DFT results

Task: estimate the r2SCAN+rVV10 result for Ca3PbSe4 (space group R-3m).
Answer: bulk elastic modulus 54 GPa

Q: What does r2SCAN+U give for NiSeO3 (space group Pnma)?
A: The maximum local magnetic moment is 1.71 Bohr magnetons, the saturation magnetic polarisation J_s is 0.00 T and the magnetic energy difference ΔE = E_other − E_FM (lowest-energy other order) is -19 meV per magnetic atom.
Measurements on it find an ordered moment of 2.11 μB (for Ni, 2.3 K, neutron powder diffraction).

Task: estimate the r²SCAN result for the (201) surface plane of Y₂InGe₂ (space group P4/mbm, tetragonal).
Answer: surface energy 0.92 J/m2

Q: What does r2SCAN+rVV10 give for LuMoO4 (space group P2/c)?
A: The calculated VBM–CBM gap is 0.31 eV.

Task: estimate the DD-r2SCANH with spin-orbit coupling result for CuGa₅Se₈ (space group C2, monoclinic).
Answer: calculated VBM–CBM gap 1.58 eV

Task: estimate the r²SCAN result for monoclinic Cu2GeS3 (space group Cc).
Answer: bulk elastic modulus 82 GPa

Task: estimate the r²SCAN result for Sc₃IrO₆ (space group R3̄, rhombohedral).
Answer: formation energy per atom -3.03 eV/atom

Task: estimate the r2SCAN, against HSE06's band edges result for interstitial Cu in Cd2OSe (space group I-42d).
Answer: deepest defect energy level (above the VBM or below the CBM, whichever is closer) 0.09 eV

Task: estimate the r2SCAN+rVV10 result for the (110) surface plane of Zn₄OS₃ (space group P4̄3m, cubic).
Answer: surface energy 0.65 J/m2

Q: What does r²SCAN give for olivine Mn₂GeO₄?
A: The maximum local magnetic moment is 4.21 Bohr magnetons, the saturation magnetic polarisation J_s is 0.00 T and the magnetic energy difference ΔE = E_other − E_FM (lowest-energy other order) is -37 meV per magnetic atom.

Q: What does r²SCAN give for TbIrSn (space group P6̄2m, hexagonal)?
A: The mean atomic volume is 21.1 Å³/atom.

Task: estimate the r2SCAN+rVV10 result for ordered Hg₀.₅Cd₀.₅Te₀.₅Se₀.₅ (space group R3m, rhombohedral).
Answer: magnetization M 0.00 μB per atom

Task: estimate the RPBE result for the (010) surface of Y5Sb4Se (space group Immm).
Answer: N adsorption energy (RPBE) 0.47 eV

Q: What does r²SCAN give for PrEu₂ (space group I4/mmm, tetragonal) (remark: 4f moments left out)?
A: The maximum local magnetic moment is 7.29 Bohr magnetons, the saturation magnetic polarisation J_s is 0.00 T, the magnitude of the spin polarization at the Fermi level is 0.00 % and the magnetic energy difference ΔE = E_other − E_FM (lowest-energy other order) is -84 meV per magnetic atom.

Task: estimate the r²SCAN result for the (010) surface plane of Pd₆S (space group P2₁/c, monoclinic).
Answer: work function 5.26 eV

Task: estimate the r²SCAN result for β-Ag₃VO₄.
Answer: crystallographic density D_x 6.00 g/cc, E_compound − E_competing phases 37 meV/atom and cohesive energy of the solid 4.29 eV/atom